DFT results

At the r²SCAN level, B2 MnZn (+1.6% biaxial strain in the (001) plane, other dimensions held) shows a DOS near E_F (about ±0.4 eV) of 0.394 states/eV per atom, a largest on-site spin moment of 3.895 μ_B, an E(ε) − E(0) of 4.008 meV per atom and an average in-plane stress (σ_xx + σ_yy)/2 (tensile > 0) of 2.801 GPa. As measured, unstrained Mn0.50Zn0.50 (alloy, β1, CsCl type, Pm-3m) has an ordered moment of 3.4 μB (for Mn, canted, total Mn moment, neutron diffraction).
At the PBEsol level, GeO6Si2 [#5] (-2% biaxial strain in the (001) plane) shows a unit cell dimension a of 8.494 Å, a lattice parameter b of 4.832 Å, a c-axis length of 5.550 Å, a D_calc of 3.277 g/cm³, an avg. NN distance r_NN of 1.638 Å and a minimum first-shell distance around Ge of 1.739 Å.
At the PBE+D3 level, BePbAs2 [R3m] shows a total DOS at the Fermi energy of 0.110 states/eV per atom.
According to PBEsol, CORu2 [#187] has a DOS near E_F (about ±0.2 eV) of 0.886 states/eV per atom.
According to LDA, S2Ti [#164] (+1.5% biaxial strain in the (0001) plane) has a volume per atom of 17.8 Å3/atom. Experiment gives unstrained S2Ti (P-3m1) a volume of 19.14 Å³/atom (diffraction).
According to B3LYP, Na2O [Fm-3m] (+1.2% uniaxial strain along [111]) has a calculated bandgap of 3.68 eV.
At the SevenNet-l3i5 (machine-learned potential) level, La2CrO4 [I4/mmm] shows a lowest Γ-point phonon frequency excluding acoustic modes (imaginary reported as negative) of -101.6 cm-1.
At the PBE level, GeO8Sn3 [#12] (+1% biaxial strain in the (001) plane) shows a m_h* (harmonic average over directions) of 1.569 m₀.
According to PBE+U, GaGd3S7Zn [#173] has a net spin moment of 1.75 μB per atom.
At the PBE level, CsCl-type BeNi (remark: without LO-TO splitting) shows an ω_max(Γ) of 481 cm-1.
At the HSE06@PBE level, Al2O6SrZr [#123] (at 2 GPa) shows a calculated E_g (direct) of 4.317 eV.
According to PBE, chalcopyrite AgAlTe2 (remark: doubtful) has an average high-frequency dielectric constant of 8.854 and a long-wavelength refractive index n_∞ averaged over polarisation directions of 2.976.
According to PBEsol, SSeZn2 [#156] has a volume per atom of 20.8 Å3/atom.
At the PBE level, AsGa4P3 [#215] shows a m_h* (harmonic average over directions) of 0.163 m₀.
According to HSEsol, vacancy-ordered double perovskite Br6Cs2Sn has a calculated E_g (direct) of 2.327 eV.
At the PBE level, post-perovskite CaIrO3 (at 8 GPa) shows a spin polarization near the Fermi level of -10.39 %.